Computed values

| Formula | Symmetry | System | Method | Remark | Result | measured |
|---|---|---|---|---|---|---|
| CsCl-type CoSi | Pm-3m | no spin | r2SCAN meta-GGA | - | V/N 10.3 A^3/atom | - |
| Rb₂NiP₂ | Cmcm | - | DD-r2SCANH with spin-orbit coupling | - | DD-r²SCANH direct–fundamental gap difference Eg,dir − Eg 0.12 eV | - |
| Cs2KAg2Cl5 | Immm | - | r2SCAN meta-GGA | - | calculated minimum direct band gap 3.43 eV | - |
| CsSc(SeO₃)₂ | P6₃mc | - | DFT (PBE) | - | V/N 20.3 A^3/atom | CsSc(SeO3)2 (Pnma): volume 17.12 Å³/atom (298 K, diffraction) |
| LiLaPtSn | F4̄3m | - | DFT (PBE) | - | net spin moment 0.00 Bohr magnetons per atom | - |
| MnFeGe | P4/nmm | - | r2SCAN+rVV10 | - | calculated bandgap energy 0.00 eV | - |
| RbCaCl₃ | R3̄c | - | r2SCAN+rVV10 | - | ρ_calc 2.60 g/cm^3; formation energy with respect to competing phases 8 meV atom⁻¹; E_coh 4.03 eV atom⁻¹ | - |
| KCrTe₂ | Fd3̄m | - | r2SCAN meta-GGA | - | maximum atomic magnetic moment μ_max 3.40 μB; saturation magnetic polarisation Js 0.30 T; energy of the lowest non-ferromagnetic order relative to the ferromagnetic state 36 meV per magnetic atom | - |
| Mg2CuAlGe2 | P-4m2 | - | DFT (PBE) | - | ρ_calc 4.40 g/cm^3; formation energy with respect to competing phases 71 meV atom⁻¹; E_coh 3.04 eV atom⁻¹; total DOS at the Fermi energy 0.30 per eV per atom | - |
| EuZr4S5 | R-3m | - | r2SCAN meta-GGA | the magnetic order is undecided | maximum atomic magnetic moment μ_max 6.80 μB; saturation magnetic polarisation Js 0.44 T; absolute DOS spin polarization at EF 8 %; energy of the lowest non-ferromagnetic order relative to the ferromagnetic state 1 meV per magnetic atom | - |
| WIF₂ | Cmcm | - | r2SCAN+U+rVV10 | - | ρ_calc 5.76 g/cm^3; formation energy with respect to competing phases 153 meV atom⁻¹ | - |
| CaCoC | P4₂/mmc | - | r2SCAN meta-GGA | - | ρ_calc 3.77 g/cm^3; E_coh 4.73 eV atom⁻¹; total DOS at the Fermi energy 0.026 per eV per atom | - |
| MgGe₂Se₃ | P3̄m1 | - | r2SCAN meta-GGA | - | V/N 21.9 A^3/atom | - |
| K₂Fe₆O₁₁ | P1 | - | r2SCAN meta-GGA | - | net spin moment 0.03 Bohr magnetons per atom | - |
| SrAu2O4 | I41/a | - | HSE06 hybrid DFT | - | calculated minimum direct band gap 3.27 eV | - |
| Ni2SiO4 | Fd-3m | - | r2SCAN meta-GGA | - | shear modulus of elasticity 107 GPa; Young's modulus of elasticity 277 GPa | shear modulus 106 GPa (spinel, single crystal, 298 K) |
| Ca₃Co₂O₆ | C2/c | - | r2SCAN+U | - | net spin moment 0.00 Bohr magnetons per atom | Ca3Co2O6 (R-3c): saturation moment per atom 0.4182 μB (single crystal, 10 K, SQUID magnetometry) |
| W₄CuGa₂ | I4/mmm | - | r2SCAN meta-GGA | - | ΔEf 0.09 eV atom⁻¹ | - |
| NaUAsO6 | P312 | - | r2SCAN meta-GGA | - | net spin moment 0.00 Bohr magnetons per atom | - |
| NaMnBr₄ | Fdd2 | - | r2SCAN+U | - | ρ_calc 3.77 g/cm^3; formation energy with respect to competing phases 92 meV atom⁻¹ | - |
| Rb₂TiSe₃ | Cmcm | - | HSEsol | - | calculated minimum direct band gap 1.66 eV; ρ_calc 4.03 g/cm^3; formation energy with respect to competing phases -42 meV atom⁻¹ | - |
| Cs₃NiO₂(O₂)₂ | C2 | - | r2SCAN+U | - | V/N 27.4 A^3/atom | - |
| BaTcSi | P4/nmm | - | DFT (PBE) | - | calculated bandgap energy 0.00 eV | - |
| BeRuS₂ | P3m1 | - | r2SCANh | - | calculated bandgap energy 1.56 eV | - |